At the PET-MAD-S 1.6 (machine-learned potential) level, TiNbSi2 [P4/mmm, tetragonal] shows a bulk modulus of 129 GPa. At the GGA-PBE level, Sc2H3P3O9 [P6_3/m, hexagonal] (+3.6% biaxial strain in the (0001) plane) shows an atomic volume of 15.5 Å3/atom. Measurements on unstrained Sc2H3P3O9 (P63/m) find a volume of 13.52 Å³/atom (293 K, diffraction). According to GGA-PBE, rhombohedral Sb [R-3m] (-2% uniaxial strain along [11-20]) has an elastic strain energy of 2.167 meV per atom and a uniaxial tensile stress (negative in compression) of -1.121 GPa. According to GGA-PBEsol, LaSi6 [P4/nbm, tetragonal] (on the lattice of LaAl6) has an average nearest-neighbor distance of 2.651 Å and an average distance from the Si site to its first coordination shell of 2.638 Å. According to r²SCAN, ordered CuBr0.75Cl0.25 [Pm-3m, cubic] has a formation energy of -0.31 eV per atom. According to SCAN, tetragonal PbTiO3 [P4mm] (remark: doubtful: it relaxed to a cell whose proportions differ from the given one's by over 8%; without LO-TO splitting) has a highest optical phonon frequency at Γ of 687 cm⁻¹. In the lab, it shows a highest zone-centre phonon of 794 cm⁻¹ (tetragonal, single crystal, A1(LO3) mode, Raman). According to GGA-PBEsol, MoWN2 [P-6m2] (+0.8% biaxial strain in the (10-10) plane) has a lattice constant c of 11.51 Å, a ρ of 12.61 g/cm^3, an average nearest-neighbor distance of 2.159 Å, a minimum first-shell coordination distance d_min of W of 2.143 Å, a longest W–neighbour distance in the first coordination sphere of 2.196 Å and an out-of-plane strain normal to (10-10) of -0.527 %. At the HSE level, ordered Ge0.5Si0.5O2 [Cmmm, orthorhombic] shows a calculated bandgap of 4.68 eV. According to GGA-PBEsol, SnReS2Se2 [P2/m, monoclinic] has a calculated bandgap of 0.00 eV. According to MACE-MPA-0 (machine-learned potential), ordered Cd0.25Mg0.5Zn0.25O [Pm, monoclinic] has an atomic volume of 13.3 Å3/atom. According to GGA-PBEsol, dimolybdenum nitride [I4_1/amd, tetragonal] (+0.75% uniaxial strain along [100]) has a calculated bandgap of 0.00 eV. In experiments on unstrained Mo2N (phase not stated), the band gap is 0 eV (a metal, no gap). At the AM05 level, InBSb2 [Cm, monoclinic] shows an atomic volume of 21.6 Å3/atom. According to r²SCAN+rVV10, SnHgZnTe3 [Cm, monoclinic] (remark: doubtful: it includes the strain energy of another functional's geometry) has a formation energy of -0.19 eV per atom. According to GFN1-xTB (tight binding), C [R-3m] (+1.2% biaxial strain in the (0001) plane) has an atomic volume of 8.9 Å3/atom. As measured, unstrained C (Fd-3m) has a volume of 5.67 Å³/atom (283 K, diffraction). At the LDA level, Pd3Zn3SnGe [Pm, monoclinic] shows a calculated bandgap of 0.00 eV. According to GGA-PBEsol, ordered Si0.5Ge0.5 [P6_3mc, hexagonal] (-3% biaxial strain in the (11-20) plane) has a softest optical mode frequency at q = 0 (negative if unstable) of 45.97 cm⁻¹. According to revTPSS, TaSbO5 [I4mm] (remark: doubtful: it includes the strain energy of another functional's geometry) has a formation energy of -1.84 eV per atom. According to SevenNet-0 (machine-learned potential), magnesium tantalate [P-42_1m, tetragonal] (remark: without LO-TO splitting) has a highest optical phonon frequency at Γ of 863 cm⁻¹. At the GGA-PBEsol level, NaIrSi3 [I4mm] shows a ρ of 5.967 g/cm^3, an average nearest-neighbor distance of 2.509 Å, a cell parameter a of 4.013 Å, a lattice constant c of 10.35 Å and a mean distance d_avg of the 17 nearest atoms from the Na site of 3.219 Å. At the GGA-PBEsol level, FeCoB [Ima2] (+0.75% biaxial strain in the (001) plane) shows an atomic volume of 8.6 Å3/atom. At the PET-MAD-S 1.6+D3(BJ) (machine-learned potential) level, α-silicon nitride (+2.4% biaxial strain in the (0001) plane) shows an atomic volume of 10.7 Å3/atom. In experiments on unstrained Si3N4 (P31c), the volume is 10.49 Å³/atom (diffraction). According to GGA-PBE, Ti2SnMoS8 [C2/m, monoclinic] (+5.4% shear strain between [010] and [100]) has a near-Fermi-level density of states (DOS, window half-width ≈ 0.4 eV) of 0.407 states/eV per atom. At the r²SCAN level, an isolated sheet of TiSn3S8 (on the lattice of ZrSn3S8) shows a VBM depth below vacuum of 6.93 eV. According to HSE, MoV3O8 [C2/m, monoclinic] (+0.75% biaxial strain in the (001) plane) has a highest spin magnetic moment among all atomic sites of 1.382 μ_B.